DFT (r2SCAN) gives D8m W5Si3 a volume per atom of 14.3 Å³/atom.
DFT (PBEsol) gives tetragonal Ta2CrAg (No. 123) a volume per atom of 15.9 Å³/atom.
MACE-MPA-0 (machine-learned potential) predicts that rhombohedral MgHg5Se6 (No. 155) has a volume per atom of 30.3 Å³/atom.
HSE06+D3(BJ) gives triclinic C6H8I4Hg2N2 (No. 2) a volume per atom of 17.2 Å³/atom.
DFT (PBEsol) gives tetragonal Be2Cd3SSe4 (No. 119) (-1.5% isotropic strain within the (001) plane) a volume per atom of 22.2 Å³/atom.
SevenNet-0 (machine-learned potential) gives tetragonal ScPd8 (No. 139) a volume per atom of 15.7 Å³/atom.
HSE12 predicts that tetragonal Ba5SrLa2In8 (No. 139) has a volume per atom of 36.1 Å³/atom.
DFT (r2SCAN) gives ScPb2TaO6 (P4/mmm) a volume per atom of 13.5 Å³/atom.
Experimentally, SiC (P63mc) has a volume of 10.34 Å³/atom (8-layer polytype, diffraction). PET-OMAD-S+D3(BJ) (machine-learned potential) predicts that 8H-SiC has a volume per atom of 10.2 Å³/atom.
PET-MAD-S 1.6 (machine-learned potential) predicts that In5N4P (R3m) (+2% uniaxial strain along [11-20]) has a volume per atom of 17.4 Å³/atom.
hybrid DFT (HSE06) predicts that orthorhombic Li8SnPbO8 (No. 38) has a volume per atom of 10.7 Å³/atom.
MACE-MPA-0 (machine-learned potential) gives orthorhombic SnPbGe2 (No. 26) a volume per atom of 30.2 Å³/atom.
In experiments on C16H6S6 (C2/c) at ambient pressure, the volume is 12.73 Å³/atom (160 K, diffraction). HSE06+D3(BJ) predicts that monoclinic C16H6S6 (No. 15) (under 1 GPa pressure) has a volume per atom of 11.8 Å³/atom.
DFT (LDA) predicts that BiCrCl6 (C2) (spins parallel) has a volume per atom of 23.5 Å³/atom.
MS-PBEl gives rhombohedral ordered BaS0.25Se0.75 (No. 166) a volume per atom of 36.5 Å³/atom.
Experimentally, unstrained NaF (Fm-3m) has a volume of 12.49 Å³/atom (341 K, diffraction). PBEsol+D3(BJ) gives rock-salt NaF (Fm-3m) (+0.8% biaxial strain in the (001) plane) a volume per atom of 12.1 Å³/atom.
In the lab, LiGaSe2 (Pna21) shows a volume of 22.98 Å³/atom (diffraction). PBEsol+D3(BJ) predicts that tetragonal LiGaSe2 (No. 115) has a volume per atom of 21.8 Å³/atom.
In the lab, MgAu2Ga (P63/mmc) shows a volume of 17.91 Å³/atom (297 K, diffraction). DFT (PBEsol) predicts that cubic MgAu2Ga (No. 225) has a volume per atom of 16.8 Å³/atom.
DFT (r2SCAN) gives orthorhombic Cs2PdF3I (No. 38) a volume per atom of 26.6 Å³/atom.
hybrid DFT (HSE06) gives triclinic Cu2CdGeSeS3 (No. 1) (P1 ordered phase, 50% dissimilar pairs) a volume per atom of 20.9 Å³/atom.
GFN1-xTB (tight binding) predicts that rhombohedral InGaAl5P7 (No. 160) has a volume per atom of 22.2 Å³/atom.
SevenNet-l3i5 (machine-learned potential) predicts that orthorhombic Ag3SF2 (No. 71) has a volume per atom of 16.5 Å³/atom.
GFN1-xTB (tight binding) predicts that trigonal B3AlNAs3 (No. 156) has a volume per atom of 13.3 Å³/atom.
In experiments on C18H10Cl2N2O4 (P21/c) at ambient pressure, the volume is 10.73 Å³/atom (300 K, diffraction). optPBE-vdW predicts that monoclinic C18H10Cl2N2O4 (No. 14) (under 6 GPa pressure) has a volume per atom of 8.6 Å³/atom.